Simulation summary

Calculations on AlRu₂Sc₃(101) surface (#123) (12.3 Å film) with rev-vdW-DF2 yield a calculated energy gap of 0.00 eV. With PBEsol, we obtain for ZrTiTa3Si4 (P21) a calculated energy gap of 0.00 eV. With PBEsol, we obtain for AuMn₄N₂Ni(112̄0) surface (#187) (5.6 Å film) a calculated energy gap of 0.00 eV. Calculations on AgAu₅Zn₄(110) surface (#123) (6.4 Å film) with HSE06 yield a calculated energy gap of 0.00 eV. With HSE12s, we obtain for the (100) surface of orthorhombic ZnSnN2 (Pna21) (8.8 Å film) a calculated energy gap of 0.91 eV. Calculations on AsB₄P₃ (#215) with r2SCAN yield a calculated energy gap of 1.39 eV. With HISS, we obtain for LiO₂(001) surface (#205) (4.8 Å film) a calculated energy gap of 0.00 eV. Calculations on In₄La₃Mg₂(001) surface (#12) (17.2 Å film) with HSE06 yield a calculated energy gap of 0.00 eV. Calculations on As₂B₄PSb (#8) with HSE06 yield a calculated energy gap of 1.42 eV. With HSE06, we obtain for a (100) slab of Ag₃Au₄Pd (about 10 Å thick ({110} on the underlying tetragonal axes), with Cu for the outermost Ag) a calculated energy gap of 0.00 eV. Calculations on the (11-20) surface of RuRh2 (P-3m1) (5.3 Å film) with HSE06 yield a calculated energy gap of 0.00 eV. Calculations on the (100) surface of InAu3Sn (Pmmn) (5.5 Å film) with PBEsol yield a calculated energy gap of 0.00 eV. Calculations on CoMnO₄(110) surface (#74) (6.0 Å film) with r²SCAN+rVV10 yield a calculated energy gap of 0.38 eV. With HISS, we obtain for YHf4Ru5 (P4/mmm) a calculated energy gap of 0.00 eV. With r2SCAN, we obtain for Co₆NbTi₅(001) surface (#71) (11.7 Å film) a calculated energy gap of 0.00 eV. Calculations on NiSi(110) surface (#59) (8.8 Å film) with r2SCAN yield a calculated energy gap of 0.00 eV. As measured, bulk NiSi (Pnma) has a band gap of 0 eV (a metal, no gap).